Q: What does MACE-MPA-0 (machine-learned potential) give for TiHfCN in P4/mmm?
A: The formation enthalpy is -1.4 eV per atom.

Q: What does r²SCAN give for hexagonal ScAuGe in P63mc, hexagonal?
A: The formation enthalpy is -0.8 eV per atom.

Q: What does PBEsol give for tetragonal Ta3HfC4 in I4/mmm, tetragonal?
A: The formation enthalpy is -0.8 eV per atom.

Q: What does PW91 give for trigonal Na2F in P-3m1, trigonal?
A: The formation enthalpy is -1.7 eV per atom.

Q: What does PBE give for tetragonal Ta2Mo2CN in I-4m2, tetragonal?
A: The formation enthalpy is -0.4 eV per atom.

Task: estimate the r²SCAN result for HfWC2 in P-3m1.
Answer: formation enthalpy -0.2 eV per atom

Task: estimate the PET-OMat-S (machine-learned potential) result for cubic perovskite cesium cadmium bromide in Pm-3m, cubic.
Answer: formation enthalpy -1.4 eV per atom
Experiment gives CsCdBr3 (P63/mmc) a formation enthalpy of -743 kJ/mol (powder, 298.1 K, solution calorimetry).

Task: estimate the PBEsol result for rhombohedral sodium azide in R-3m, rhombohedral (starting from the R3m structure).
Answer: formation enthalpy -0.2 eV per atom
In the lab, it shows a formation enthalpy of 21.7 kJ/mol (298.15 K).

Task: estimate the PET-OMAD-S (machine-learned potential) result for tetragonal ZrTaC2 in P4/mmm, tetragonal.
Answer: formation enthalpy -0.9 eV per atom

Task: estimate the PET-OMat-S (machine-learned potential) result for Mo2NbCN2 in P3m1.
Answer: formation enthalpy -0.5 eV per atom

Task: estimate the LDA result for trigonal diniobium carbide in P-3m1, trigonal.
Answer: formation enthalpy -0.5 eV per atom
As measured, Nb2C (phase not stated) has a formation enthalpy of -45.4 kcal/mol (298 K).

Task: estimate the PBE result for trigonal ZrNbCN in P3m1, trigonal.
Answer: formation enthalpy -1.1 eV per atom